Computed values

monoclinic Ga1 S3 Sb3 Te3 (Pm, No. 6), -1% uniaxial deformation along [010]; rev-vdW-DF2; calculated E_gap 0.00 eV
triclinic C3H5NS2 (P-1, No. 2), P = 3 GPa; r²SCAN+D3(BJ); calculated E_gap 2.75 eV
Li6UO6 (R-3m), +1% biaxial strain in the (0001) plane; hybrid DFT (HSE06); calculated E_gap 4.07 eV
tetragonal Cu1 N2 Na5 (I4/mmm, No. 139), -0.5% uniaxial deformation along [001]; revTPSS; calculated E_gap 0.00 eV
TaIr3Al2 (P4/mmm), at 10 GPa; HSE12s+SOC; calculated E_gap 0.00 eV
Pd4AuIn (C2/m), +1.6% biaxial strain in the (001) plane; DFT-LDA; calculated E_gap 0.00 eV
Rh5CoAl6 (Cmmm); HSE12; calculated E_gap 0.00 eV
trigonal Bi2 Te3 (P-3m1, No. 164), +2% biaxial strain in (0001), no Poisson relaxation; PBEsol+D3(BJ); calculated E_gap 0.50 eV; vs experiment: unstrained Bi2 Te3 (tetradymite-type, R-3m): band gap 0.13 eV (300 K)
tetragonal Au2 Mo1 Pd9 (I4/mmm, No. 139); DFT (PBEsol); calculated E_gap 0.00 eV
orthorhombic Co1 Ir2 Ru1 (Pmmm, No. 47), 120° spin spiral; DFT-LDA; calculated E_gap 0.00 eV
rhombohedral Al2 Fe4 Mn1 (R-3m, No. 166), P = 2 GPa; PBEsol+SOC; calculated E_gap 0.00 eV
BaLi2SiS3Se (P1); DFT (PBEsol) (remark: doubtful: it relaxed to a cell whose proportions differ from the given one's by over 8%); calculated E_gap 2.30 eV
AgSb2Br12 (P-1), -1.2% biaxial strain in the (001) plane; HSE06+D3(BJ); calculated E_gap 0.00 eV
stannite Cu2CdSnTe4; B3PW91; calculated E_gap 0.93 eV
monoclinic C3 Ge3 Si8 Sn2 (Pm, No. 6), P = 4.5 GPa; hybrid DFT (HSE06); calculated E_gap 0.00 eV
rhombohedral Al4 Ga1 N2 P3 (R3m, No. 160); DFT (r2SCAN); calculated E_gap 0.00 eV
Pb3SrTa2O9 (P-3m1), on the lattice of Ba3SrTa2O9; HSEsol; calculated E_gap 3.65 eV
monoclinic Al1 As1 In3 N3 (Pm, No. 6), under biaxial strain of -2.4% in the (100) plane; r²SCAN+rVV10; calculated E_gap 0.00 eV
lonsdaleite (C); DFT (PBEsol); calculated E_gap 3.05 eV; vs experiment: C (phase not stated): band gap 5.47 eV (300 K)
Ba2GeSe2S2 (P21/m), on the lattice of Ba2SiSe2S2; r²SCAN50; calculated E_gap 5.20 eV
TiVIr6 (P-6m2), at 20 GPa; DFT-LDA; calculated E_gap 0.00 eV
Cr2CdC (R3m), on the lattice of Cr2AlC; HISS; calculated E_gap 0.00 eV
rhombohedral F6 Pd1 Sr1 (R-3m, No. 166); N12; calculated E_gap 2.01 eV
trigonal Ba1 O8 Sn1 V2 (P-3m1, No. 164), cell parameters taken from BaTiV2O8; hybrid DFT (HSE06); calculated E_gap 4.95 eV
RhPtAgAl (F-43m); LDA (VWN); calculated E_gap 0.00 eV
rhombohedral As1 Cl3 (R-3, No. 148), P = 2 GPa; DSH; calculated E_gap 5.85 eV
SrAg2SeTe (P3m1), -1.5% biaxial strain in the (10-10) plane; DD-PBE0; calculated E_gap 1.10 eV
trigonal As1 I1 Te1 (P3m1, No. 156); sX-LDA; calculated E_gap 1.22 eV
orthorhombic Al6 Cu1 Ni1 Pt2 (Amm2, No. 38); hybrid DFT (HSE06); calculated E_gap 0.00 eV
monoclinic Hf1 Nb1 Se2 Te2 (Cm, No. 8); HSE06+D3(BJ); calculated E_gap 0.00 eV
MnPt3Ni4 (P4/mmm), +0.5% biaxial strain in the (001) plane; HSE12s (remark: not the ground state); calculated E_gap 0.00 eV
orthorhombic Ir1 Y3 (Cmcm, No. 63); vdW-DF-C09; calculated E_gap 0.00 eV; vs experiment: Ir1 Y3 (Pnma): band gap 0 eV (metallic, no gap)